{"formula": "lithium magnesium silicide Li2MgSi", "sg": "P-43m", "case": "(111) slab", "xc": "r²SCAN", "surface energy [J m-2]": 0.7}
{"formula": "NaPt3O6", "sg": "Cmmm", "xc": "r²SCAN", "remark": "the magnetic order is undecided", "magnetic moment [Bohr magnetons per atom]": 0.1}
{"formula": "9R-barium manganite", "sg": "R-3m", "xc": "r2SCAN+U", "calculated E_g [eV]": 2.4}
{"formula": "sodium iridium sulfide NaIrS2", "sg": "R-3m", "xc": "r²SCAN", "volume [Å³ per atom]": 18}
{"formula": "wurtzite zinc(II) oxide", "expt.": "ZnO (P63mc): saturation moment per atom = 0.0045 μB (298 K, defect-induced, 480 nm sputtered oxygen-tuned film; thicker films diamagnetic, SQUID magnetometry)", "xc": "r²SCAN", "magnetic moment [Bohr magnetons per atom]": 0.0}
{"formula": "TiPd2Al3", "sg": "P-3m1", "xc": "r²SCAN", "volume [Å³ per atom]": 15}
{"formula": "BiScB2O6", "sg": "R-3", "xc": "r2SCAN+rVV10", "magnetic moment [Bohr magnetons per atom]": 0.0}
{"formula": "Bi2S6O21 (001) surface", "sg": "P-1", "xc": "r2SCAN+rVV10", "surface energy [J m-2]": 0.2}
{"formula": "NaBr", "sg": "P63/mmc", "expt.": "NaBr (Fm-3m): formation enthalpy = -361 kJ/mol, or -1.871 eV/atom (compiled standard enthalpy)", "xc": "r²SCAN", "formation energy from the elements [eV per atom]": -1.8}
{"formula": "NdCu3Fe4O12", "sg": "Im-3", "xc": "r2SCAN+U", "bulk modulus B [GPa]": 208}
{"formula": "La-Th-Bi compound LaTh3Bi4", "sg": "Cmmm", "xc": "r²SCAN", "ρ [g/cm^3]": 9.98, "E_compound − E_competing phases [meV atom⁻¹]": 1, "cohesive energy [eV per atom]": 4.76, "N(E_F) [per eV per atom]": 0.68}
{"formula": "Dy-Fe-Al compound DyFeAl4", "sg": "Pmma", "xc": "r²SCAN", "ρ [g/cm^3]": 5.30, "E_compound − E_competing phases [meV atom⁻¹]": 42, "N(E_F) [per eV per atom]": 0.37}